Calculated properties

indium vanadate-V, Nb_V defect, 1 out of 4 by DFT-r2SCAN → calculated width of the largest electronic gap close to EF 2.254 eV, calculated ε(lowest unoccupied) − ε(highest occupied) 2.254 eV
AgBi2Se3Cl [P21/m], S substituting for Cl, 1 in 4 by DFT-HSE06 (remark: doubtful: it includes the strain energy of another functional's geometry) → substitution energy 2.3 eV
orthorhombic SrO₃ [Aea2] by DFT-HSE06 (remark: doubtful: it includes the strain energy of another functional's geometry) → ΔHf -1.4 eV/atom
tetragonal CaPb₄Te₅ [I4/m] by DFT-PBEsol → ΔHf -0.6 eV/atom
CaTiO3 [Imma], neutral Ti vacancy, 40-atom cell by SCAN+rVV10 (remark: doubtful: the moment doesn't fit the electron count, so bands are partly filled on this k-mesh) → total spin moment per cell 3.821 μ_B, largest single-site spin moment (m_max) 0.631 μ_B
monoclinic ordered Sb₂S₀.₅Te₂.₅ [Cm] by r²SCAN+D3(BJ) → V/N 32 A^3/atom
orthorhombic CsMgAgS₂ [Cmme] by MACE-MPA-0+D3(BJ) (machine-learned potential) → ΔHf -1.1 eV/atom
hexagonal Ti₅Sn₃ [P6₃/mcm], Sb_Sn defect, 1 out of 12 by vdW-DF2 → D(E) averaged from about 0.4 eV below to about 0.4 eV above EF 0.989 states/eV per atom
orthorhombic Fe₆In₂SnPb₃ [Imm2] by DFT-r2SCAN (remark: not the ground state) → total magnetic moment per atom 1.2 μB/atom
tetragonal Ti₂NbSi₂ [P4/mbm] by r²SCAN+rVV10 → D(E) averaged from about 0.4 eV below to about 0.4 eV above EF 0.475 states/eV per atom
trigonal Co₅Ag₃ [P3m1], Au_Ag defect (site 2 of 3), x_Au = 16.7% by HSE12 (remark: doubtful: the run may have ended in a false, metastable or unconverged electronic or spin state) → D(E) averaged from about 0.4 eV below to about 0.4 eV above EF 0.265 states/eV per atom, electron spin polarization in an energy window around EF -19.50 %, total spin moment per cell 21.21 μ_B, largest single-site spin moment (m_max) 2.373 μ_B
Ba1 I6 K2 Sn1 [R3, #146], substitutional rubidium on the potassium site (site 1 of 2), substituted fraction x = 1/6 by DFT-r2SCAN → lattice parameter along the a axis 8.742 Å, lattice constant c 22.45 Å, mean dopant–neighbour distance over the 6 closest atoms 3.683 Å, volume change per atom 0.772 %
rhombohedral cadmium cyanamide(101̄0) surface [R3̄m], 6.1 Å thick layer by DFT-HSE06 → calculated smallest direct gap 1.606 eV
tetragonal ScTi₂Co₃(101) surface [P4/mmm], 11.3 Å thick layer by DFT-r2SCAN (remark: doubtful) → surface energy per unit area 2.5 J/m^2
tetragonal Ti₂RuNiSb₂(110) surface [I4̄2d], 4.2 Å thick layer by DFT-r2SCAN → ⟨dNN⟩ 2.352 Å, slab thickness between the outermost nuclei 2.763 Å, shortest nearest-neighbor distance 2.215 Å
orthorhombic RbAgZnS₂ [Cmme], Vac_Zn× defect, supercell size: 40 atoms, reference: pure elements by PET-OMat-S (machine-learned potential) → formation energy E_f 3.0 eV
Rb2 S3 Si1 [C2/m, #12], substitutional potassium on the rubidium site (5-fold site), substituted fraction x = 1/12 by PET-OMat-S (machine-learned potential) → substitution energy 0.0 eV
rhombohedral IrPtTe₆ [R3̄] by r²SCAN-L (remark: doubtful: it includes the strain energy of another functional's geometry) → ΔHf -0.2 eV/atom
triclinic RuSi₄P₄ [P1] by MS-PBEl → calculated width of the largest electronic gap close to EF 1.740 eV, calculated ε(lowest unoccupied) − ε(highest occupied) 1.740 eV; vs observed: band gap 1.9 eV (powder, diffuse reflectance)
tetragonal Ta₂Mo₃ [I4/mmm], Vac_Mo× defect (14-fold site), 25-atom supercell by r²SCAN+D3(BJ)+SOC → D(E) averaged from about 0.4 eV below to about 0.4 eV above EF 0.678 states/eV per atom
monoclinic Ta₂S₃ [P2₁/m] by r²SCAN+SOC (remark: doubtful: it includes the strain energy of another functional's geometry) → ΔHf -1.2 eV/atom
tetragonal Mo₂CrWMn₂Al₂ [P4̄m2] by mBEEF (remark: doubtful) → total magnetic moment per atom 0.8 μB/atom
monoclinic CaZnAs(100) surface [C2/m], 9.8 Å thick layer by DFT-r2SCAN → ⟨dNN⟩ 2.668 Å, slab thickness between the outermost nuclei 7.770 Å, shortest nearest-neighbor distance 2.502 Å
tetragonal Nb₆MoRu(100) surface [I4/mmm], 6.8 Å thick layer by DFT-PBEsol (remark: doubtful) → D(E) averaged from about 0.2 eV below to about 0.2 eV above EF 1.036 states/eV per atom
monoclinic Hf₂Zr₂S₇Se [Cm] by v2-sregTM (remark: doubtful) → electron band mass 0.63 m0
tetragonal CaFeIrP₂ [I4̄m2] by DFT (LDA) → D(E) averaged from about 0.2 eV below to about 0.2 eV above EF 0.401 states/eV per atom
Na₃CrO₄, slab model of the (100) surface, ~10 Å thick, indexed on the ordered crystal's axes, outermost O replaced by Se by MS-B86bl → largest single-site spin moment (m_max) 1.133 μ_B
tetragonal MnPd₄Cu₄(110) surface [I4/mmm], 11.1 Å thick layer by DFT (LDA) → total magnetic moment per atom 0.5 μB/atom
cubic Ti₃Sn [Pm3̄m], Sc_Ti defect, x_Sc = 4.17% by DFT-r2SCAN → lattice parameter along the a axis 4.168 Å, mean dopant–neighbour distance over the 12 closest atoms 2.997 Å, volume change per atom 0.944 %
ilmenite CdSnO3 [R-3] by r²SCAN+D3(BJ) → calculated width of the largest electronic gap close to EF 1.846 eV, calculated ε(lowest unoccupied) − ε(highest occupied) 1.846 eV; vs observed: band gap 3.07 eV (ilmenite)
cubic VWMoMn [F4̄3m] by DFT-r2SCAN → lattice parameter along the a axis 6.045 Å
orthorhombic La₂Au₄Ga₃Si [C222], Cu_Au defect (site 1 of 3), 1 out of 12 by r²SCAN+D4+SOC (remark: doubtful: it includes the strain energy of another functional's geometry) → substitution energy 0.7 eV